First-principles data

AuCd$_2$AlTe$_4$ (I$\bar{4}$2m)
functional: MACE-MPA-0+D3(BJ) (machine-learned potential)
volume: 32.3 Å³ per atom

PbCO3 (Pmmn), at 8 GPa
functional: LDA
volume: 10.6 Å³ per atom
expt.: PbCO3 (Pnma) at ambient pressure: volume = 13.54 Å³/atom (diffraction)

AlN (F$\bar{4}$3m)
functional: r2SCAN
volume: 10.4 Å³ per atom
expt.: AlN (P63mc): volume = 10.43 Å³/atom (diffraction)

TiCo2 (I41/amd)
functional: PBEsol
volume: 11.5 Å³ per atom
expt.: TiCo2 (Fd-3m): volume = 12.55 Å³/atom (diffraction)

Cd6TiO8 (Fm-3m)
functional: SevenNet-0 (machine-learned potential)
volume: 14.0 Å³ per atom

LiCd$_2$InSe$_4$ (I$\bar{4}$2m), (001) in-plane biaxial strain of -1.5%
functional: PET-OMat-S (machine-learned potential)
volume: 28.1 Å³ per atom

B$_4$NP$_2$As (P3m1), at a pressure of 5 GPa
functional: r2SCAN0
volume: 10.4 Å³ per atom

ZrTiGe$_2$O$_8$ (I$\bar{4}$), (001) in-plane biaxial strain of +2.4%
functional: PBEsol
volume: 10.2 Å³ per atom

C6H16Al2Cl4N2 (P-1), +1% uniaxial strain along [010]
functional: MACE-MPA-0+D3(BJ) (machine-learned potential)
volume: 12.4 Å³ per atom

Ni$_3$CuAl$_2$ (P3m1)
functional: MACE-MPA-0 (machine-learned potential)
volume: 12.2 Å³ per atom

NpH$_3$ (P$\bar{3}$m1), (0001) in-plane biaxial strain of +1.2%
functional: r2SCAN
volume: 10.1 Å³ per atom

Ti$_2$Si$_5$C$_5$Sn$_2$ (R3m)
functional: PBEsol
volume: 14.3 Å³ per atom

Ge2SeTe (Pmn21)
functional: r2SCAN+rVV10
volume: 26.2 Å³ per atom

Ge$_4$SiC$_5$ (Cm), under uniaxial strain of +1% in the [010] direction
functional: r2SCAN
volume: 11.9 Å³ per atom

Au3Mg (I4/mmm), +1% uniaxial strain along [001]
functional: EAM (force field)
volume: 17.6 Å³ per atom
expt.: unstrained Au3Mg (Cmcm): volume = 16.92 Å³/atom (diffraction)

Ga$_2$Se$_2$Te (I4$_1$md)
functional: PBEsol
volume: 28.2 Å³ per atom
expt.: volume = 28.26 Å³/atom (diffraction)